alpha-Co [P6₃/mmc, hexagonal], biaxial ε_∥ = +2%, (0001) plane; PBEsol; calculated band gap 0.00 eV [experimental value: unstrained Co (P63/mmc): band gap = 0 eV (a metal, no gap)]
cubic CsPbBr₃ [Pm3̄m, cubic]; MACE-MPA-0 (machine-learned potential); shear modulus (Hill average) 7.96 GPa; Young's modulus (Hill average) 21.20 GPa; elastic constant C11 44.87 GPa; elastic constant C12 8.96 GPa; elastic constant C44 4.29 GPa; Poisson's ratio (Hill average) 0.331 [experimental value: C44 = 2.45 GPa (at 420 K, by inelastic neutron scattering, on a single crystal); CsPbBr3 (Pnma): Young's modulus = 15.8 GPa]
TiSn₂Se₆ [R3̄, rhombohedral], biaxial ε_∥ = -1.5%, (0001) plane; LDA; density of states within about 0.2 eV of the Fermi level 0.470 states/eV per atom; energy relative to the unstrained cell 3.223 meV/atom; mean in-plane stress, positive in tension -1.491 GPa
BVO₄ [I4̄, tetragonal], -0.8% uniaxial deformation along [110]; r²SCAN; calculated smallest direct gap 3.279 eV
Ca₃Pd₂Ni₂Bi₈ [Pbam, orthorhombic]; PBE; net moment 0.00 μB per atom
rock-salt TiN [Fm-3m]; LDA (remark: without LO-TO splitting); top optical phonon 551 cm⁻¹
hexagonal InGaO₃; PBEsol; volume 11.5 Å³ per atom [experimental value: volume = 11.42 Å³/atom (diffraction)]
ordered AlAs₀.₇₅Sb₀.₂₅ [Pmm2, orthorhombic]; r²SCAN; shear modulus (Hill average) 41.47 GPa; Young's modulus (Hill average) 103.9 GPa; Poisson's ratio (Hill average) 0.253; Vickers hardness (empirical estimate) 6.262 GPa; longitudinal speed of sound in a polycrystal 5.697 km/s